Calculated properties

We ran CHGNet 0.3.0 (machine-learned potential) on cubic BaTiO3 (space group Pm-3m) (+2.4% biaxial strain in the (110) plane) and found that its volume is 14 Å³ per atom. In experiments on unstrained BaTiO3 (Pm-3m), the volume is 13.14 Å³/atom (298 K, diffraction).

When hexagonal TaN (space group P6_3/mmc, hexagonal) is calculated with DFT-PBEsol (remark: without LO-TO splitting), the highest zone-center phonon is 676 cm⁻¹.

When orthorhombic ordered CdS0.75Te0.25 (space group Amm2, orthorhombic) ((010) in-plane biaxial strain of +2%) is calculated with Stillinger-Weber (force field), the volume is 28 Å³ per atom.

We ran MACE-MPA-0 (machine-learned potential) on orthorhombic IrRu3O8 (space group Cmmm, orthorhombic) (+2% biaxial strain parallel to (010), zero out-of-plane strain) and found that its energy relative to the unstrained cell is 16.18 meV/atom and its mean in-plane stress, positive in tension is 11.42 GPa.

We ran DFT-PBE on rhombohedral ordered LiCl0.75Br0.25 (space group R-3m, rhombohedral) (under 8 GPa pressure) and found that its change in volume is -16.50 %.

When orthorhombic In3PAsSb (space group Imm2, orthorhombic) is calculated with PET-OMAD-S+D3(BJ) (machine-learned potential) (remark: without LO-TO splitting), the highest zone-center phonon is 302 cm⁻¹.

We ran DFT-PBEsol on tetragonal ordered Mg0.75Zn0.25O (space group P4/mmm, tetragonal) and found that its energy relative to the R-3m structure is -2.12 meV/atom.

When MgTl2C2 (space group P-3m1) is calculated with PET-OMat-S (machine-learned potential), the shear modulus (Hill average) is 8.86 GPa, the Young's modulus (Hill average) is 25.20 GPa, the elastic constant C11 is 105.7 GPa, the elastic constant C12 is 67.57 GPa, the elastic constant C13 is 27.39 GPa and the elastic constant C33 is 64.93 GPa.

We ran DFT-PBE on CdZnO2 (space group P-6m2) and found that its elastic constant C44 is 41.64 GPa.

When orthorhombic GaLiO2 (space group Cmmm, orthorhombic) is calculated with vdW-DF-cx, the calculated band gap is 2.7 eV. When GaLiO2 (orthorhombic, Pna21) is measured, the band gap is 5.6 eV.

When Al2NP (space group P3m1) is calculated with DFT-PBEsol (remark: without LO-TO splitting), the highest zone-center phonon is 644 cm⁻¹.

When monoclinic Al8ZrBa (space group C2/m, monoclinic) is calculated with DFT (LDA), the density of states within about 0.2 eV of the Fermi level is 0.388 states/eV per atom.

We ran r2SCAN+D3(BJ) on PbCd2I6 (space group R3m) and found that its hole mass (harmonic mean over directions) is 1.251 m_e.

When hexagonal ordered Ge0.75Sn0.25 (space group P6_3mc, hexagonal) is calculated with rSCAN (remark: doubtful: it includes the strain energy of another functional's geometry), the formation energy is 0.1 eV per atom.

When trigonal Ge2Ga2Te5 (space group P-3m1, trigonal) ((0001) in-plane biaxial strain of +2.4%) is calculated with DFT (LDA) (remark: doubtful: the k-mesh, or the interpolation on it, may be too coarse), the density of states within about 0.2 eV of the Fermi level is 0.341 states/eV per atom.

We ran PET-OMat-S (machine-learned potential) on tetragonal PtFe2Ru (space group P4/mmm, tetragonal) and found that its shear modulus (Hill average) is 93.04 GPa, its Young's modulus (Hill average) is 232.3 GPa, its Poisson's ratio (Hill average) is 0.248, its longitudinal speed of sound in a polycrystal is 4.648 km/s, its transverse speed of sound in a polycrystal is 2.690 km/s and its elastic Debye temperature is 376.4 K.

We ran DFT-PBEsol on tetragonal AgKCsSbCl6 (space group P4_2/mmc, tetragonal) and found that its density is 3.491 g/cm³, its mean distance to the nearest neighbour is 2.832 Å, its lattice constant a is 7.468 Å, its lattice constant c is 10.48 Å and its mean distance from the Sb site to its 6 nearest neighbours is 2.609 Å.

We ran r2SCAN+D3(BJ) on W2TiMoSe8 (space group Pmm2) (+2% biaxial strain in the (010) plane) and found that its volume is 21 Å³ per atom.

We ran rev-vdW-DF2 on trigonal WSSe (space group P-3m1, trigonal) and found that its volume is 19 Å³ per atom.

When orthorhombic Al5Rh (space group Amm2, orthorhombic) is calculated with DFT-PBEsol, the longest distance from Al to its first shell of neighbours is 2.963 Å.

When rhombohedral Mo2Ti3N5 (space group R-3m, rhombohedral) is calculated with DFT-PBE, the calculated band gap is 0.0 eV.

We ran optB88-vdW on trigonal TiSiC2 (space group P3m1, trigonal) (remark: doubtful: it includes the strain energy of another functional's geometry) and found that its formation energy is -0.3 eV per atom.

When layered perovskite Sr2MoO4 (space group I4/mmm) (+1.6% biaxial strain in the (100) plane) is calculated with DFT-PBEsol, the volume is 14 Å³ per atom.

When Si3GeSn2 (space group Imm2) is calculated with DFT-r2SCAN, the lattice constant a is 4.099 Å, the lattice constant b is 4.129 Å, the lattice constant c is 17.69 Å, the density is 4.374 g/cm³, the mean distance to the nearest neighbour is 2.481 Å and the shortest distance from Sn to its first shell of neighbours is 2.572 Å.

When rock-salt CrN (space group Fm-3m, cubic) is calculated with optB86b-vdW (remark: not the ground state; without LO-TO splitting), the highest zone-center phonon is 290 cm⁻¹. Experimentally, CrN (Fm-3m) has a highest zone-centre phonon of 403 cm⁻¹ (film, 300 K, far-infrared ellipsometry).

When rutile SnO2 (space group P42/mnm) (+1.2% biaxial strain in the (110) plane) is calculated with DFT-PBE, the volume is 13 Å³ per atom. When unstrained SnO2 (P42/mnm) is measured, the volume is 11.92 Å³/atom (diffraction).

When a sheet of SbVTe4 is calculated with DFT-HSE06, the calculated band gap is 0.0 eV.

When tetragonal ordered BaZr0.5Ti0.5O3 (space group P4mm, tetragonal) is calculated with GW (G₀W₀@PBEsol), the calculated band gap is 4.0 eV. In experiments on BaZr0.5Ti0.5O3 (alloy, Pm-3m), the band gap is 3.3 eV (diffuse reflectance).

When HfNbNi6 (space group P-6m2) is calculated with MACE-MPA-0 (machine-learned potential), the volume is 13 Å³ per atom.

When orthorhombic ordered SrZr0.5Hf0.5O3 (space group Amm2, orthorhombic) is calculated with HSE06@PBE, the calculated band gap is 5.5 eV.

We ran DFT-r2SCAN on tetragonal NiLa2SiO6 (space group P4/mmm, tetragonal) (remark: not the ground state; doubtful: it includes the strain energy of another functional's geometry) and found that its formation energy is -3.0 eV per atom.

When orthorhombic ordered Si0.5Ge0.5 (space group Pmm2, orthorhombic) ((001) in-plane biaxial strain of +1.5%) is calculated with DFT (LDA), the longest distance from Ge to its first shell of neighbours is 2.443 Å and the strain normal to the (001) plane is -1.236 %.